Calculated properties

Q: What does DD-RSH-CAM give for ordered Mg0.25Zn0.75Te (P-43m) (+3% biaxial strain in the (110) plane, other dimensions held)?
A: The calculated band gap is 2.32 eV.
In experiments on unstrained Mg0.25Zn0.75Te (alloy, F-43m), the band gap is 2.4 eV (UV-vis-NIR transmittance).

Task: estimate the PBEsol result for ordered AuTe0.5S1.5 (Cc) (remark: doubtful).
Answer: static dielectric constant 21.6